Computed values

Q: What does r2SCAN give for a neutral vacancy on the Li sublattice (VLi) in trigonal lithium iodate (space group P3) (30-atom cell, from the pure elements)?
A: The E_form is 5.5 eV.

Q: What does r2SCAN give for a (110) slab of Bi2GaIn (about 13 Å thick (on the ordered crystal's own axes), with P for the outermost Bi) (remark: doubtful)?
A: The DOS within ~0.2 eV of E_F is 0.394 states/eV per atom.

Q: What does LDA give for a Ni-on-In substitution (NiIn) (4-fold site) in cubic In3S4 (space group Fd-3m) (8.33% Ni)?
A: The DOS within ~0.4 eV of E_F is 0.187 states/eV per atom.

Q: What does r2SCAN give for orthorhombic CLu2S3Sc2 (space group Cmmm)?
A: The DOS within ~0.4 eV of E_F is 0.288 states/eV per atom and the alloy formation enthalpy from the Cmmm parent compounds Sc4CS3 and Lu4CS3 is 24.48 meV per atom.

Q: What does HSE06 give for monoclinic S2Se3Zn5 (space group Cm)?
A: The calculated width of the largest electronic gap close to E_F is 2.586 eV and the calculated ε(lowest unoccupied) − ε(highest occupied) is 2.586 eV.
As measured, ZnS0.4Se0.6 (alloy, F-43m) has a band gap of 2.83 eV (film, optical transmittance).

Q: What does MS-B86bl give for a neutral vacancy on the Co sublattice (VCo) (14-fold site) in tetragonal Co4Fe3 (space group I4/mmm) (35-atom cell, Fe-rich) (remark: doubtful: it includes the strain energy of another functional's geometry)?
A: The E_form is 1.9 eV.

Task: estimate the HSE06 result for cubic HfMgPtZn (space group F-43m).
Answer: DOS within ~0.2 eV of E_F 0.370 states/eV per atom and mean Fermi velocity ⟨v_F⟩ 4.880 10⁵ m/s

Task: estimate the PBEsol result for cubic AgAlAuY(110) surface (space group F-43m) (7.1 Å film).
Answer: work function φ 3.7 eV

Task: estimate the BEEF-vdW result for a Ge-on-Sn substitution (GeSn) in tetragonal Co2MnSn (space group P4/mmm) (25% Ge).
Answer: DOS within ~0.4 eV of E_F 0.520 states/eV per atom, spin polarization ratio near the Fermi energy 36.60 %, total spin moment per cell 20.01 μB and largest local magnetic moment (spin contribution) 3.152 μB

Task: estimate the mBEEF result for trigonal Ag3LaSb2 (space group P-3m1) (remark: doubtful: the gap is so narrow that the bands may be crossed or inverted).
Answer: calculated band-gap energy 0.1 eV

Task: estimate the PET-OMat-S (machine-learned potential) result for a Cl-on-Se substitution (ClSe) in rock-salt magnesium selenide (1 in 27).
Answer: ΔE_sub -0.3 eV

Q: What does r2SCAN give for orthorhombic Ge4NbTa2V3 (space group Amm2)?
A: The mean nearest-neighbour (NN) distance of vanadium for a coordination number of 6 is 2.588 Å.

Task: estimate the SevenNet-0 (machine-learned potential) result for a Se-on-S substitution (SeS) (site 2 of 2) in monoclinic Cu2HgS3SnTe (space group Cm) (1 in 12).
Answer: ΔE_sub 0.0 eV

Q: What does optB88-vdW give for the (001) surface of Hf2N (space group Pnnm) (6.4 Å film)?
A: The work function φ is 3.5 eV.

Q: What does r2SCAN give for rhombohedral Cd4HgSe2Te3(010) surface (space group R3m) (4.5 Å film)?
A: The calculated band-gap energy is 2.1 eV.

Task: estimate the PET-MAD-S 1.6 (machine-learned potential) result for tetragonal Au4Ta (space group I4/mmm).
Answer: formation energy per atom -0.1 eV per atom